When a (100) thin film of Ta6C5Si (about 10 Å thick ({110} on the underlying cubic axes), with Nb for the outermost Ta) is calculated with DFT-PBE, the work function is 3.69 eV. When a Cd_Ga center in orthorhombic InGaAl2Sb4 in Amm2 (1 in 4) is calculated with PBE+D3 (remark: doubtful: it includes the strain energy of another functional's geometry), the substitution energy is 0.44 eV. We ran DFT-r2SCAN on orthorhombic RbAlO2 in Pna21 (remark: doubtful: it includes the strain energy of another functional's geometry) and found that its formation energy is -2.83 eV per atom. We ran DFT (LDA) on a 2D sheet of monoclinic NbMoS2Se2 in Pm (2 layers) and found that its density of states within about 0.2 eV of the Fermi level is 0.458 states/eV per atom. We ran DFT-PBE on a (010) thin film of IrNiSi2 (about 12 Å thick (on the ordered crystal's own axes), with Ru for the outermost Ir) and found that its work function is 4.28 eV. We ran DFT-PBE on the orthorhombic AgCuNiSn(100) surface in Pmn21 (6.7 Å film) and found that its work function is 4.60 eV. When a V_Ge (q = 0) center (next to 3 Fe and 6 Sc) in trigonal ScFeGe in P31m (27-atom cell) is calculated with DFT-PBE, the mean outward shift of the defect site's first shell of neighbours is 0.020 Å and the largest shift of a host atom is 0.193 Å. When a 2D sheet of monoclinic PbGa2GeTe2 in C2/m (1 layer) is calculated with r2SCAN+D3(BJ), the ionization potential is 4.47 eV. When the dhcp Al(0001) surface (16.2 Å film) is calculated with DFT-PBE, the density of states within about 0.2 eV of the Fermi level is 0.472 states/eV per atom. When a 2D sheet of rhombohedral In2SeS in R3m (1 layer) is calculated with MACE-MPA-0+D3(BJ) (machine-learned potential), the cleavage energy is 0.28 J/m². We ran LDA (VWN) on a (100) film of WMoSi4 (about 8 Å thick ({001} on the underlying tetragonal axes), with As for the outermost Si) and found that its calculated band gap is 0.00 eV. When rhombohedral Cs4NaLiGa2Cl12 in R3m is calculated with DFT-PBEsol, the formation energy is -1.73 eV per atom. When the monoclinic Ni2GeSi(001) surface in P21/m (17.3 Å film) is calculated with DFT-PBE, the density of states within about 0.2 eV of the Fermi level is 0.366 states/eV per atom. When a 2D sheet of monoclinic HfZrS4 in P2/m (1 layer) is calculated with optB88-vdW, the formation energy is -1.75 eV per atom. We ran DFT (LDA) on a Mn_Zn center in trigonal Cd2ZnS3 in P3m1 (1 in 4) and found that its net spin moment of the cell is 5 μB and its largest spin moment on one atom is 4.561 μB. We ran DFT-PBE on a N_C center (next to 6 Zr) in rhombohedral Hf2Zr2WC5 in R-3m (20% N) and found that its lattice constant a is 3.250 Å, its lattice constant c is 39.61 Å, its mean distance from the doped site to its 6 nearest neighbours is 2.325 Å and its change in volume per atom is -1.410 %. We ran HSE06@PBE on rhombohedral InGaO3 in R32 and found that its calculated band gap is 2.90 eV. In experiments on InGaO3 (β-Ga2O3 type, C2/m), the band gap is 3.3 eV (approximate). When Pt is calculated with EAM (force field), the bulk modulus is 281 GPa. Measurements on it find a bulk modulus of 288.4 GPa (extrapolated to 0 K). We ran DFT-PBEsol on the zincblende ZnS(110) surface (13.3 Å film) and found that its mean distance to the nearest neighbour is 2.287 Å, its distance between the film's outermost nuclei is 11.66 Å and its shortest distance between two atoms is 2.245 Å. We ran DFT-PBEsol on Pb2SeS in P4/mmm (remark: doubtful: the cell and its end members may not have kept one structure) and found that its energy of mixing from PbS and PbSe in the Fm-3m structure is 13.53 meV/atom. When a sheet of NbMoS4 in Cm (1 layer) is calculated with DFT (LDA), the density of states within about 0.2 eV of the Fermi level is 0.495 states/eV per atom. We ran DFT-r2SCAN on the cubic RuCuAl(110) surface in F-43m (4.0 Å film) and found that its work function is 4.24 eV. We ran DFT-PBEsol on the (0001) surface plane of sapphire (Al2O3) (8.7 Å film) and found that its ionization potential is 6.65 eV. When the (10-10) surface of ScCuSi in P-62m (21.9 Å film) is calculated with DFT-PBEsol, the density of states within about 0.2 eV of the Fermi level is 0.268 states/eV per atom. We ran PBE+D3(BJ) on a 2D sheet of monoclinic WSSe in Cm (2 layers) and found that its mean distance to the nearest neighbour is 2.449 Å, its height between the outermost atoms is 9.688 Å and its mean spacing of the layers is 6.283 Å. When cubic B4P3N in P-43m is calculated with GFN1-xTB (tight binding), the bulk modulus is 196 GPa. We ran DFT-PBEsol on orthorhombic In4GaSb5 in Imm2 and found that its lattice constant a is 4.566 Å, its lattice constant b is 22.77 Å, its lattice constant c is 6.421 Å, its density is 5.659 g/cm³, its mean distance to the nearest neighbour is 2.755 Å and its mean distance from Sb to its 4 nearest neighbours is 2.790 Å. We ran vdW-DF-C09 on the monoclinic NiAl(100) surface in C2/m (21.4 Å film) and found that its density of states within about 0.2 eV of the Fermi level is 0.565 states/eV per atom. When a 2D sheet of In2Sb4Se6Te3 is calculated with DFT-PBEsol, the ionization potential is 5.34 eV. We ran DFT-PBE on a Li_i (q = 0) center in monoclinic MgZnO2 in Cm (36-atom cell, from the pure elements) and found that its formation energy is 0.62 eV. We ran DFT-r2SCAN on Ir2PdNi3Si3 in Amm2 and found that its formation energy is -0.56 eV per atom. When orthorhombic TaNbW2S8 in Cmm2 is calculated with DFT-r2SCAN, the density is 6.333 g/cm³, the mean distance to the nearest neighbour is 2.372 Å, the lattice constant a is 8.365 Å, the lattice constant b is 8.378 Å, the lattice constant c is 6.720 Å and the mean distance from S to its 3 nearest neighbours is 2.433 Å.